First-principles data

crystal & space group & system & experiment & theory & atomic volume [Å³ per atom] \\
\hline
orthorhombic Rb$_7$CaLu$_6$F$_{27}$ & Immm, #71 & - & - & DFT-r2SCAN & 19.8 \\
trigonal CaAlGeH & P3m1, #156 & - & - & DFT-HSE06 & 17.8 \\
Th3AlSi3H2 & P-62m & - & - & DFT-r2SCAN & 20.3 \\
rhombohedral Ca$_2$IrSiCl & R3m, #160 & - & - & r²SCAN+rVV10 & 22.6 \\
HfGeSb2Te6 & Cm & - & - & r²SCAN+rVV10 & 32.2 \\
orthorhombic ThRuC$_2$ & Amm2, #38 & - & - & DFT-r2SCAN & 14.5 \\
Lu4SnCN2 & P3m1 & - & - & DFT-PBE & 17.1 \\
orthorhombic NaLi$_2$Zn$_3$P$_3$ & Imm2, #44 & - & - & r²SCAN+rVV10 & 16.4 \\
cubic Hg$_3$Tl & Pm-3m, #221 & - & volume = 24.72 Å³/atom (diffraction) & DFT-r2SCAN & 27.3 \\
hexagonal ThFe$_3$Co$_2$ & P6/mmm, #191 & - & - & DFT-r2SCAN & 15.0 \\
orthorhombic CsClO$_2$ & Cmcm, #63 & - & - & r²SCAN+rVV10 & 22.0 \\
cubic LiMgPt & F-43m, #216 & - & - & DFT-r2SCAN & 18.7 \\
tetragonal CaPd$_2$Bi$_2$ & P4/nmm, #129 & - & - & DFT-r2SCAN & 24.9 \\
monoclinic K$_3$Na$_3$(NO$_2$)Br$_5$ & Cm, #8 & - & - & DFT-r2SCAN & 26.7 \\
L21 LaAu$_2$In & - & - & - & DFT-r2SCAN & 23.3 \\
trigonal Li$_2$PoCl$_6$ & P-31m, #162 & - & - & DFT-r2SCAN & 23.2 \\
SrCaNF & R3m & - & - & r²SCAN+rVV10 & 16.8 \\
tetragonal IrAl$_4$Ge & I4/mcm, #140 & - & - & DFT-r2SCAN & 16.7 \\
Sr2HfSnO6 & R-3 & - & - & DFT-r2SCAN & 13.5 \\
PbLa2Mo4O16 & C2 & - & - & DFT-r2SCAN & 15.0 \\
MgAlGe & Pnma & no spin & - & DFT-r2SCAN & 18.4 \\
rhombohedral PbHfO$_3$ & R3c, #161 & - & PbHfO3 (Pbam): volume = 13.97 Å³/atom (diffraction) & r²SCAN+rVV10 & 14.0 \\
Nb4FeBe & P4/mcc & - & - & DFT-r2SCAN & 15.5 \\
tetragonal NaGaAl & P4/nmm, #129 & - & - & DFT-r2SCAN & 21.5 \\